Computed values

| crystal | symmetry | theory | result | lab value |
|---|---|---|---|---|
| ScWO4 | P21/c | a test of r2SCAN+U's magnetic order (no splitting calculated) | HSE06 mean altermagnetic band splitting 0.000 eV | - |
| MoSi2-type OsAl2 | - | HSE06 hybrid DFT | computed direct band gap 2.08 eV | - |
| orthorhombic SnBrCl | Pmc21, orthorhombic | r2SCAN+rVV10 | cell volume per atom 28.6 Å3/atom | - |
| BiTiS2 | P63/mmc | r2SCAN meta-GGA | D_calc 6.07 g/cm³; energy above the convex hull of competing phases 35 meV/atom; cohesive energy 4.31 eV atom⁻¹; DOS at E_F 0.58 per eV per atom | - |
| orthorhombic Li2Rh3B2 | Pbam, orthorhombic | DFT (PBE) | cell volume per atom 11.2 Å3/atom | - |
| triclinic Na2(NO2)(NO3) | P1, triclinic | r2SCAN meta-GGA | D_calc 2.14 g/cm³; cohesive energy 3.82 eV atom⁻¹ | - |
| orthorhombic barium copper sulfur fluoride (BaCuSF) | Cmcm, orthorhombic | r2SCANh | computed E_gap 2.12 eV | BaCuSF (P4/nmm): band gap = 3.2 eV (298 K, bulk sample, undoped) |
| triclinic LuWO4 | P-1, triclinic | HSE06 hybrid DFT | computed E_gap 1.98 eV | - |
| tetragonal LiCr2F6 | P42/mmc, tetragonal | r2SCAN+U | D_calc 3.15 g/cm³ | - |
| tetragonal nickel trifluoride (NiF3) | I41/a, tetragonal | r2SCAN+U | D_calc 3.20 g/cm³; energy above the convex hull of competing phases 31 meV/atom | - |
| cubic Ca3SbN | Pm-3m, cubic | r2SCAN meta-GGA | cell volume per atom 22.8 Å3/atom | volume = 22.87 Å³/atom (diffraction) |
| tetragonal tungsten oxytetrafluoride (WOF4) | I4, tetragonal | r2SCAN+rVV10 | D_calc 5.80 g/cm³; energy above the convex hull of competing phases -19 meV/atom; cohesive energy 5.28 eV atom⁻¹ | WOF4 (monoclinic, C2/m): density = 5.07 g/cm³ (298 K) |
| rhombohedral sodium silanide (NaSiH3) | R3m, rhombohedral | r2SCAN meta-GGA | D_calc 1.24 g/cm³; cohesive energy 2.60 eV atom⁻¹ | - |
| orthorhombic BaRh5Ge3 | Cmcm, orthorhombic | r2SCAN meta-GGA | formation energy per atom -0.57 eV atom⁻¹ | - |
| tetragonal barium tetrafluoroberyllate (BaBeF4) | I41/a, tetragonal | r2SCAN meta-GGA | r2SCAN electronic dielectric constant 2.19 | - |
| orthorhombic RhGe3O8 | Cmmm, orthorhombic | r2SCAN meta-GGA | D_calc 6.46 g/cm³; energy above the convex hull of competing phases 39 meV/atom; cohesive energy 4.88 eV atom⁻¹ | - |